Simulation summary

Ti2VSnSe8 (P-3m1), -3.6% biaxial strain in the (0001) plane by PBE+D3(BJ) -> volume 21 Å³/atom
orthorhombic V2BiLaO7 (Imma) by PBE+U -> volume 13 Å³/atom
rhombohedral MnCoFe2 (R3m), -1.5% biaxial strain parallel to (0001) by MEAM (force field) -> volume 11 Å³/atom
rhombohedral zinc tin trioxide (R32) by LDA -> volume 11 Å³/atom
orthorhombic YRbOTe (Pmm2), -2.25% biaxial strain parallel to (001) by PBEsol -> volume 32 Å³/atom
t-zirconium oxide, pressure: 2 GPa by PET-OMAD-S (machine-learned potential) -> volume 11 Å³/atom; vs experiment: ZrO2 (P42/nmc) at ambient pressure: volume = 11.16 Å³/atom (diffraction)
stishovite (SiO2) (P42/mnm) by rigid-ion Morse (force field) -> volume 8 Å³/atom; vs experiment: volume = 7.77 Å³/atom (300 K, diffraction)
monoclinic BiYLi2S4 (C2/m) by revPBE -> volume 22 Å³/atom
Ga2CS (P3m1) by PET-OMAD-S (machine-learned potential) -> volume 16 Å³/atom
rhombohedral TiMg2SiO6 (R3), -0.8% biaxial strain parallel to (10-10) by PBE -> volume 10 Å³/atom
trigonal Ga2BAs3 (P3m1), +2.4% biaxial strain parallel to (10-10) by PET-MAD-S 1.6 (machine-learned potential) -> volume 20 Å³/atom
half-Heusler FeVSb by LDA -> volume 15 Å³/atom
rhombohedral ZrSi5C4Ge2 (R3) by LDA -> volume 14 Å³/atom
monoclinic SnPbSTe (C2/m), +0.5% strain applied along the [010] axis by PBE -> volume 30 Å³/atom
hexagonal ordered Ba0.5Sr0.5ZrS3 (P-6m2) by PET-MAD-S 1.6 (machine-learned potential) -> volume 25 Å³/atom
rhombohedral cadmium metastannate (R32) by PBEsol -> volume 13 Å³/atom
monoclinic ordered Hf0.25Ti0.75O2 (C2/m), -1.5% strain applied along the [010] axis by GFN1-xTB (tight binding) -> volume 10 Å³/atom
orthorhombic ordered KCl0.75Br0.25 (Pmmm), -1.2% biaxial strain parallel to (010) by PET-MAD-S 1.6 (machine-learned potential) -> volume 28 Å³/atom
HfZrNbN3 (P-3m1), +3% biaxial strain in the (0001) plane by PET-OMat-S (machine-learned potential) -> volume 12 Å³/atom
tetragonal calcium difluoride (P42/mnm) by r²SCAN -> volume 16 Å³/atom; vs experiment: CaF2 (Fm-3m): volume = 13.59 Å³/atom (298 K, diffraction)
tetragonal AuLi3Br4 (I4/mmm) by PET-OMAD-S (machine-learned potential) -> volume 21 Å³/atom
rhombohedral TiPS3 (R-3), -2% biaxial strain parallel to (0001) by PBE+D3(BJ) -> volume 18 Å³/atom
orthorhombic Mo2WNi (Cmm2) by PBEsol -> volume 14 Å³/atom
monoclinic VInCd2O6 (C2/m) by MACE-MPA-0 (machine-learned potential) -> volume 12 Å³/atom
trigonal ordered In0.25Sc0.25Al0.5N (P3m1), pressure: 6 GPa by r²SCAN -> volume 12 Å³/atom
cubic perovskite YAlO3 (Pm-3m) by PBEsol -> volume 10 Å³/atom; vs experiment: YAlO3 (P63/mmc): volume = 12.34 Å³/atom (diffraction)
wurtzite SnC (P63mc) by PBEsol -> volume 16 Å³/atom
tetragonal MoReO6 (P4212) by PET-OMat-S (machine-learned potential) -> volume 14 Å³/atom
HgZnS2 (P3m1) by PBEsol -> volume 22 Å³/atom
orthorhombic GaSc2N3 (Immm) by LDA -> volume 10 Å³/atom
tetragonal Al6WNb (P4/mmm), pressure: 8 GPa by r²SCAN -> volume 15 Å³/atom
rhombohedral Sn3TiS8 (R-3m), +0.75% biaxial strain parallel to (0001) by PBEsol -> volume 22 Å³/atom